Calculations on ordered Mg0.8Cd0.2S (I-4m2, #119) with PET-OMAD-S (machine-learned potential) yield an elastic modulus C44 of 25.46 GPa, a Poisson's ratio from the Hill-averaged bulk and shear moduli of 0.362, a longitudinal wave speed cL in a polycrystal of 5.456 km/s, a polycrystalline transverse sound velocity of 2.535 km/s and a ΘD (elastic) of 299.0 K.

Calculations on CaSc2TiO6 (R3, #146) with r²SCAN yield a volume per atom of 12 Å³/atom.

With r²SCAN, we obtain for ordered Ge0.5Si0.5O2 (Cmmm, #65) (-1% (001) biaxial strain) a computed minimum direct band gap of 4.121 eV.

With r²SCAN+D3(BJ)-ATM, we obtain for diamond (C) (under +1.12% shear between [001] and [110]) a minimum optical phonon frequency ω_min at the Γ point (imaginary modes negative) of 1313 cm-1, an orientationally averaged electronic relative permittivity εr,∞ of 5.785 and a n_avg (long-wavelength limit, mean over directions) of 2.405. Experimentally, unstrained C (Fd-3m) has an electronic permittivity of 5.7. Experimentally, unstrained C (diamond, Fd-3m) has a refractive index of 2.419 (visible).

Calculations on La7Zn (Fm-3m) with GGA-PBEsol yield a ΔEf of 0.0 eV/atom.

Calculations on BaCu2P2 (P4/nmm, #129) with LDA (VWN) yield an electronic DOS in a window of about ±0.2 eV centered on the Fermi energy of 0.383 states/eV per atom.

Calculations on MgPdZn2 (I4/mmm, #139) with GGA-PBEsol yield a volume per atom of 15 Å³/atom.

Calculations on rhombohedral Bi (R-3m) with r²SCAN yield a lattice parameter a of 4.535 Å, a cell parameter along the c axis of 12.37 Å, a ρ_calc of 9.456 g/cm^3, an average nearest-neighbor distance ⟨dNN⟩ of 3.072 Å, a shortest Bi–neighbor distance in the first coordination shell of 3.072 Å and a maximum first-shell bond length around bismuth of 3.631 Å. In the lab, it shows a = 4.53, c = 11.8 Å (rhombohedral) and a density of 9.8 g/cm³ (rhombohedral, 298 K).

Calculations on HfSiC2 (P3m1, #156) (-1% axial strain in the [0001] direction) with GGA-PBEsol yield a volume per atom of 13 Å³/atom.

With GGA-PBEsol, we obtain for Fe2Co3 (I4/mmm, #139) a ΔEf of 0.0 eV/atom.

With GGA-PBEsol, we obtain for LiAg2BiCl6 (R3) a minimum optical phonon frequency ω_min at the Γ point (imaginary modes negative) of 35.48 cm-1, an orientationally averaged electronic relative permittivity εr,∞ of 4.414, a n_avg (long-wavelength limit, mean over directions) of 2.101 and an optical birefringence (extraordinary minus ordinary) of -0.053.

Calculations on Rb2TeO4 (I4/mmm) with r²SCAN yield a hole eff. mass (directional harmonic avg.) of 2.377 m₀.

With r²SCAN+SOC, we obtain for Ba3Zn2P4 (C2/m, #12) a ΔEf of -1.0 eV/atom.

With GGA-PBEsol, we obtain for In2AlGaSe6 (P1, #1) (under an applied pressure of 8 GPa) a volume per atom of 22 Å³/atom.

Calculations on ordered Mg0.4Cd0.6S (R-3m, #166) (-2% (10-10) biaxial strain) with r²SCAN yield a lattice parameter a of 3.814 Å, a cell parameter along the c axis of 45.55 Å, a ρ_calc of 4.828 g/cm^3, an average nearest-neighbor distance ⟨dNN⟩ of 2.625 Å, a shortest Mg–neighbor distance in the first coordination shell of 2.590 Å and a maximum first-shell bond length around magnesium of 2.647 Å.

With r²SCAN, we obtain for LaAuO2 (R-3m) (+1.5% biaxial strain in the (0001) plane, other dimensions held) an energy relative to the unstrained structure of 5.802 meV/atom and an avg. in-plane stress (+ = tension) of 3.092 GPa.

Calculations on SnMo3S6Te2 (P3m1, #156) with r²SCAN+D3(BJ) yield a volume per atom of 21 Å³/atom.

With HISS, we obtain for zinc blende CuO (-2.4% axial strain in the [110] direction) (remark: doubtful: the cells may differ in a second way, such as a distortion that only some of them made, so their differences needn't come from the stated change; without LO-TO splitting) an ω_max(Γ) of 468 cm-1. Experiment gives unstrained CuO (monoclinic (tenorite), C2/c) a highest zone-centre phonon of 625 cm⁻¹ (powder, 300 K, Raman spectroscopy).

Calculations on In4AsP2Te (Cmmm, #65) with MACE-MPA-0 (machine-learned potential) yield a Hill-averaged shear modulus GH of 31.22 GPa, a VRH Young's modulus of 80.60 GPa, a Poisson's ratio from the Hill-averaged bulk and shear moduli of 0.291, a longitudinal wave speed cL in a polycrystal of 4.099 km/s, a polycrystalline transverse sound velocity of 2.226 km/s and a ΘD (elastic) of 256.9 K.

With LAK, we obtain for Fr2CsAuF6 (Fm-3m, #225) (remark: doubtful: it includes the strain energy of another functional's geometry) a ΔEf of -2.3 eV/atom.

With r²SCAN, we obtain for TaNiAl2 (P4/mmm) a ΔEf of -0.5 eV/atom.

Calculations on Ce4Mn4SiGe3 (I4mm, #107) (under an applied pressure of 10 GPa) with GGA-PBEsol yield a computed band gap of 0.0 eV.

With optB88-vdW, we obtain for TaMo3 (P2/m, #10) an electronic DOS in a window of about ±0.2 eV centered on the Fermi energy of 0.479 states/eV per atom and an average electron speed at the Fermi level of 7.072 10⁵ m/s.

Calculations on Ta2NbAsB2 (Amm2) with HSE (remark: doubtful: the cell is unstable against strain in DFT) yield an incompressibility of 197 GPa.